Calculated properties

| compound | space group | system | experiment | method | remark | result |
|---|---|---|---|---|---|---|
| Fe5CoRh2 | I4/mmm | -0.75% biaxial strain in the (001) plane | - | r²SCAN | - | average volume per atom 12.5 Å³/atom |
| Sn₄SSeTe₂ | P4/mmm | - | - | HSE06 | - | calculated band gap 0.00 eV |
| ZnAg₂SiO₄ | Pc | (001) plane strained biaxially by +1.6%, remaining dimensions unchanged | - | PBEsol | - | ΔE vs. the undeformed cell 4.129 meV/atom; average in-plane normal stress (+ tensile, − compressive) 3.497 GPa |
| Bi₈AuAg | C222 | - | - | r²SCAN | - | n(589 nm) 2.635; n(193 nm) 0.796; 193 nm extinction coefficient 1.901 |
| SnHgCu₂STe₃ | Cm | +2% [010] uniaxial strain | - | r²SCAN | - | calculated band gap 0.00 eV |
| In₃S₄ | Fd3̄m | - | volume 22.02 Å³/atom (diffraction) | r²SCAN | - | average volume per atom 24.1 Å³/atom |
| ZnSe | Fm-3m | - | ZnSe (F-43m): volume 22.55 Å³/atom (diffraction) | PBEsol | - | average volume per atom 18.3 Å³/atom |
| Ta2Nb2VN5 | P-6m2 | -3% biaxial strain in the (0001) plane | - | r²SCAN | - | a-axis lattice constant 2.828 Å; c 14.33 Å; ρ 11.19 g/cc; mean nearest-neighbor separation 2.161 Å; shortest bond length from V to its first coordination sphere 2.090 Å; longest center-to-vertex distance in the V coordination polyhedron 2.090 Å |
| C₁₂H₁₀P₂Te₂ | P1 | - | - | rVV10 | doubtful: it relaxed to a cell whose proportions differ from the given one's by over 8% | conduction-band effective mass 2.36 m0 |
| Pb₄CdTe₂Se₃ | Cm | - | - | PBEsol | doubtful: the gap is so narrow that the bands may be inverted | orientationally averaged effective hole mass (harmonic average) 0.353 m0 |
| CoNbGe | Pnma | - | - | N12 | - | D(E) averaged from about 0.4 eV below to about 0.4 eV above EF 0.639 states/eV per atom |
| CrPdSe₄ | P2/m | FM ordering | - | LDA | - | net spin moment 0.41 Bohr magnetons per atom |
| Ir₃Pd₃PtFe | Pmm2 | - | - | SevenNet-0 (machine-learned potential) | - | formation energy per atom 0.09 eV/atom |
| HfGa₂MgO₆ | R3 | - | - | rSCAN | - | conduction-band effective mass 0.38 m0 |
| HfBa₂OS₃ | Immm | (001) plane strained biaxially by +1%, remaining dimensions unchanged | - | evGW0@r²SCAN | - | calculated band gap 3.27 eV |
| Ga₃Zn₄CuY₂ | P4̄m2 | - | - | HSE06 | - | D(E) averaged from about 0.2 eV below to about 0.2 eV above EF 0.280 states/eV per atom |
| Cd₂BaTl₂Se₄ | C2/m | lattice parameters set to Cs₂BaCd₂Se₄ values | - | HSE06 | - | calculated band gap 2.39 eV |
| RbZnP | P-6m2 | - | - | PET-MAD-S 1.6 (machine-learned potential) | - | bulk modulus K 41 GPa |
| Mg2Zn3S2Te3 | R3m | - | - | r²SCAN | - | conduction-band effective mass 0.23 m0 |
| D019 GaFe₃ | - | (0001) in-plane biaxial strain of -1.5% | unstrained GaFe3 (Pm-3m): volume 12.67 Å³/atom (diffraction) | CHGNet 0.3.0 (machine-learned potential) | - | average volume per atom 11.8 Å³/atom |
| Rb4KNaLi2Te4 | I-42m | - | - | PBEsol | - | conduction-band effective mass 0.23 m0 |
| C₂₂H₈NiO₆S₁₂ | P2₁/c | under 1.5 GPa | C22H8NiO6S12 (P21/c) at ambient pressure: volume 14.38 Å³/atom (290 K, diffraction) | r²SCAN+D3(BJ) | - | average volume per atom 13.0 Å³/atom |
| molybdenum trichloride (MoCl₃) | Pm3̄m | - | MoCl3 (C2/c): volume 22.32 Å³/atom (diffraction) | SevenNet-0 (machine-learned potential) | - | average volume per atom 32.3 Å³/atom |
| Cu₄Ni | P4₂/m | under 4 GPa | - | r²SCAN | - | relative volume variation -2.145 % |
| InAlCs₂C₄O₁₂ | P1̄ | lattice parameters set to Cs₂AlGaC₄O₁₂ values | - | evGW0@r²SCAN | - | calculated direct gap Eg,dir 7.445 eV |
| CoTiSi | P6̄2m | +2.25% [112̄0]/[0001] shear strain | - | PBEsol | - | D(E) averaged from about 0.2 eV below to about 0.2 eV above EF 0.723 states/eV per atom; ΔE vs. the undeformed cell 2.664 meV/atom; shear stress τ 3.020 GPa |
| CuAuPtSc | Pmmm | (001) in-plane biaxial strain of +1.5% | - | MS1 | - | D(E) averaged from about 0.2 eV below to about 0.2 eV above EF 0.450 states/eV per atom; average electron speed at the Fermi level 5.342 10⁵ m/s; ΔE vs. the undeformed cell 3.223 meV/atom; average in-plane normal stress (+ tensile, − compressive) 2.804 GPa |
| barium ozonide (BaO₆) | C2/c | - | - | PBEsol | doubtful | c 8.413 Å |
| La₃Se₂S | Immm | - | - | r²SCAN | - | formation energy per atom -2.32 eV/atom |
| Mo₂Ti | Fd3̄m | - | - | MACE-MPA-0 (machine-learned potential) | - | average volume per atom 16.7 Å³/atom |
| CsSmSe₂ | R3̄m | - | - | HSE06 | - | calculated band gap 0.00 eV |
| Si₇C₅Ge₂ | R3m | under 2 GPa | - | r²SCAN+rVV10 | - | D(E) averaged from about 0.4 eV below to about 0.4 eV above EF 0.159 states/eV per atom |